First-principles data

Ta2VN3 [P-62c] by r²SCAN-L -> theoretical energy band gap 0.0 eV
MgLa2O4 [Imma] by r²SCAN+D3(BJ)-ATM -> mean atomic volume 16 A^3/atom
Zr3CuAu2Ga3Sn3 [P-1], -2% biaxial strain in the (010) plane by DFT (PBEsol) -> min. optical phonon freq. at Γ (imag. as negative) 38.50 1/cm
CaYPt2 [P4/mmm], -0.75% uniaxial strain along [001] by DFT (PBEsol) (remark: without LO-TO splitting) -> highest phonon wavenumber at q = 0 (without LO–TO splitting) 241 1/cm
Ti2W3S4Se6 [P3m1] by r²SCAN+rVV10 -> theoretical energy band gap 0.0 eV
BaAg2Sn2 [I4/mmm], +1.5% biaxial strain in the (100) plane by HISS -> theoretical energy band gap 0.0 eV
BePb2Sn3Te6 [C2/m] by PET-OMat-S (machine-learned potential) -> Hill-averaged shear modulus G_H 12.56 GPa, Hill Young's modulus E_H 32.50 GPa, ν_H 0.294, polycrystalline longitudinal elastic wave velocity v_l 2.561 km/s, shear sound speed (polycrystalline) 1.382 km/s, θ_D from elastic constants 143.9 K
Fe9AlZn2 [P-3m1] by DFT-LDA -> net magnetic moment μ 1.7 Bohr magnetons per atom
clinosafflorite (cobalt diarsenide), +1% uniaxial strain along [010] by r2SCAN meta-GGA -> a-axis length 5.879 Å, b 5.905 Å, cell parameter along the c axis 5.928 Å, D_calc 7.483 g/cc, average nearest-neighbour interatomic distance 2.332 Å, shortest Co–X distance (X in the first shell) 2.303 Å [experiment: CoAs2 (P21/c): a = 5.911, b = 5.868, c = 5.959 Å (powder, on the paper's own axes); unstrained CoAs2 (arsenopyrite, P21/c): density = 7.49 g/cm³ (298 K)]
Rh3NiGa2 [P-3m1] by vdW-DF2 (remark: doubtful: it includes the strain energy of another functional's geometry) -> E_form -0.2 eV per atom
CrB-type niobium monoboride, +1.6% biaxial strain in the (001) plane by r2SCAN meta-GGA -> min. optical phonon freq. at Γ (imag. as negative) 210.0 1/cm
Na2LiNb3O6 [Cm] by r²SCAN+D3(BJ)-ATM -> orientationally averaged electronic relative permittivity ε_r,∞ 7.792, long-wavelength index of refraction (isotropic average) 2.791
Mg2LaZn2 [I4/mmm], -1% biaxial strain in the (110) plane by DFT-LDA -> N(E) within ~0.2 eV of E_F 0.893 states/eV per atom, strain energy 1.519 meV per atom, mean biaxial stress (tension positive) -1.006 GPa
Ta4Nb4NiPd3 [I4mm], at 3 GPa by HSE06 hybrid DFT -> mean atomic volume 16 A^3/atom
RbSrH2F [P4/mmm] by DFT-LDA -> θ_D from elastic constants 286.6 K
Ti4ZnAlN2 [P-6m2] by DFT (PBEsol) -> theoretical energy band gap 0.0 eV
A15 niobium-germanium [Pm-3n], +1.5% uniaxial strain along [001] by r2SCAN meta-GGA -> mean atomic volume 17 A^3/atom [experiment: unstrained Nb3Ge (Pm-3n): volume = 17.25 Å³/atom (diffraction)]
ordered Ge0.5Si5.5C [R3m], -1.6% uniaxial strain along [0001] by DFT (PBEsol) -> mean atomic volume 17 A^3/atom
Sn3SiGe4 [R3m] by PET-OMAD-S (machine-learned potential) -> min. optical phonon freq. at Γ (imag. as negative) 21.33 1/cm
Ga3AlPN3 [Pm] by MACE-MPA-0 (machine-learned potential) -> E_form -0.5 eV per atom
Sc4SbTe4 [C2/m], -1% uniaxial strain along [001] by r²SCAN+D3(BJ)-ATM -> N(E) within ~0.2 eV of E_F 0.333 states/eV per atom, strain energy 0.562 meV per atom, σ_uniaxial (tensile > 0) -0.676 GPa
Pt3Cu2 [R-3m], at 8 GPa by r²SCAN+rVV10 -> N(E) within ~0.2 eV of E_F 0.738 states/eV per atom
Ag2TiInO4 [C2/m], on the lattice of Ag2CrInO4 by DFT-LDA -> N(E) within ~0.4 eV of E_F 0.423 states/eV per atom, max. atomic spin moment m_s 0.380 Bohr magnetons
La4Pd3O8 [I4/mmm], +1.6% biaxial strain in the (001) plane by HSE06 hybrid DFT -> theoretical energy band gap 0.0 eV
BaZnCd3 [I4mm] by HSE06 hybrid DFT -> E_form -0.2 eV per atom
ordered Sc0.75In0.25N [Pmmm], +1.2% biaxial strain in the (010) plane by HSE12 -> theoretical lowest direct bandgap 2.149 eV
ZrHfNbN3 [P3m1], -2.25% biaxial strain in the (0001) plane by DFT (PBEsol) (remark: doubtful) -> strain energy 17.36 meV per atom
Pb3S2Se [Immm] by PET-OMAD-S (machine-learned potential) -> E_form -0.5 eV per atom
strontium aluminum niobate [Fm-3m] by WC (remark: doubtful: it includes the strain energy of another functional's geometry) -> E_form -3.1 eV per atom
Y3CuPbS7 [P63] by r2SCAN meta-GGA -> mean atomic volume 22 A^3/atom
WPdSi2 [P4/mmm] by SG4 -> E_form -0.3 eV per atom
CoCuAg8 [Cmmm], on the lattice of CoCuPt8 by HSEsol -> theoretical energy band gap 0.0 eV